DFT results

| Compound | Space group | Case | Method | Remark | Result | observed |
|---|---|---|---|---|---|---|
| Ba3Rh | Cmcm | (110) surface, 12.2 Å film | AM05 | - | density of states N(E) averaged over approximately E$_F$ ± 0.2 eV 0.798 states/eV per atom | - |
| CaHg$_2$(11$\bar{2}$0) surface | P6/mmm, hexagonal | 12.2 Å thick layer | DFT-HSE06 | - | work function φ 3.87 eV | - |
| Al | I4/mmm | Bi substituting for Al, 1 in 36 | r2SCAN+SOC | - | density of states N(E) averaged over approximately E$_F$ ± 0.4 eV 0.368 states/eV per atom | - |
| Pt5Sn | Cmmm | neutral Sn vacancy, 36-atom cell | r2SCAN+SOC | - | density of states N(E) averaged over approximately E$_F$ ± 0.4 eV 0.789 states/eV per atom | - |
| CaMgIn(001) surface | Pnma, orthorhombic | 4.4 Å thick layer | DFT-HSE06 | - | theoretical bandgap energy 0.00 eV | - |
| Pd3PtGe2 | C2/c | (001) surface, 5.7 Å film | DFT-r2SCAN | - | work function φ 4.76 eV | - |
| LaPd9In2 | P4/mmm | Cd substituting for In, 1 in 4 | r2SCAN+D3(BJ)+SOC | doubtful: it includes the strain energy of another functional's geometry | substitutional energy 0.86 eV | - |
| NaTbS$_2$(11$\bar{2}$0) surface | R$\bar{3}$m, rhombohedral | 4.0 Å thick layer | HISS | - | magnetization M 1.50 μB per atom | - |
| ordered Hf$_{0.5}$Zr$_{0.5}$Zn$_2$ | F$\bar{4}$3m, cubic | neutral antisite zinc on the zirconium sublattice, supercell of 24 atoms | mBEEF | - | density of states N(E) averaged over approximately E$_F$ ± 0.4 eV 0.737 states/eV per atom | - |
| MgAg4Al2 | R-3m | (0001) surface, 6.9 Å film | v2-sregTM | doubtful | work function φ 3.72 eV | - |
| strontium dithionate | R3, rhombohedral | 2D sheet, 4-layer | DFT-PBEsol | doubtful | E$_{vac}$ − E$_{CBM}$ 2.44 eV | - |
| SbSe | C2/m, monoclinic | 2D sheet, 2-layer | rev-vdW-DF2 | - | density of states N(E) averaged over approximately E$_F$ ± 0.2 eV 0.086 states/eV per atom | - |
| Sr$_2$Cu$_2$CoO$_2$S$_2$ | I4/mmm, tetragonal | nickel atom occupying a copper lattice site, sublattice concentration 1/8 | vdW-DF2 | - | density of states N(E) averaged over approximately E$_F$ ± 0.4 eV 0.477 states/eV per atom; spin polarization ratio near the Fermi energy -58.28 %; cell spin magnetic moment 6.03 μB; maximum local spin moment 1.105 μB | - |
| FePdSb$_4$(010) surface | P2$_1$/c, monoclinic | 9.5 Å thick layer | HISS | - | theoretical bandgap energy 0.00 eV | - |
| B1 indium nitride | - | - | DFT-PBEsol | - | atomic volume 12.6 Å³ per atom | InN (P63mc): volume = 15.39 Å³/atom (diffraction) |
| CoAuCu4Sn6 | P-3m1 | (10-10) surface, 7.1 Å film | MACE-MPA-0 (machine-learned potential) | - | surface formation energy 0.66 J/m2 | - |